VSe2, sheet, +0.5% biaxial strain in its plane; DFT (r2SCAN) (remark: not the ground state; doubtful); net magnetic moment 0.36 μB per atom
TiV2NbO8 [Immm]; DFT (PBE); net magnetic moment 0.25 μB per atom
Sr2RuNbO6 [P4/mbm]; DFT (PBE); net magnetic moment 0.11 μB per atom
Pt3Fe2Ni [Pmm2], using the Mn3Fe2Ni cell parameters; DFT (r2SCAN); net magnetic moment 1.10 μB per atom
Mn3NiSiO7 [P63]; DFT (r2SCAN); net magnetic moment 1.25 μB per atom
RuNbO4 [Cmmm]; DFT (PBEsol); net magnetic moment 0.15 μB per atom
FeCoPtNi [Pmmm]; rev-vdW-DF2; net magnetic moment 1.37 μB per atom [experimental value: FeCoPtNi (alloy, Fm-3m): saturation moment per atom = 1.452 μB (50 K, isothermal magnetization)]
CrZn3As2Cl2 [Cmm2], strained +2.25% in shear between [010] and [001]; PW91; net magnetic moment 0.50 μB per atom
Ni2AuAg [Pmm2], uniaxially strained by -3% along [100]; DFT (PBEsol); net magnetic moment 0.14 μB per atom
ReFePtNi [Pmmm]; DFT (PBEsol) (remark: not the ground state); net magnetic moment 0.59 μB per atom
CoNiO3 [R-3]; DFT (PBEsol); net magnetic moment 0.20 μB per atom
LaMn2Si2 [I4/mmm], +3% uniaxial strain along [110]; DFT (PBE); net magnetic moment 0.73 μB per atom [experimental value: unstrained LaMn2Si2 (ThCr2Si2 type, I4/mmm): saturation moment per atom = 0.616 μB (powder, 4.2 K, at 20 kOe, Faraday method)]
HfTi2VO8 [Pm], uniaxially strained by +0.8% along [100]; HSEsol; net magnetic moment 0.08 μB per atom
CrTaSe4, nanosheet, uniaxial strain of +1.6% parallel to the shortest primitive vector; DFT (PBEsol); net magnetic moment 0.43 μB per atom
hcp Co, initial space group P-3m1; DFT (PBE); net magnetic moment 1.57 μB per atom [experimental value: saturation moment per atom = 1.715 μB (hexagonal, near 0 K)]
L12 Pt3Ni, +1% biaxial strain parallel to (001); DFT (r2SCAN); net magnetic moment 0.00 μB per atom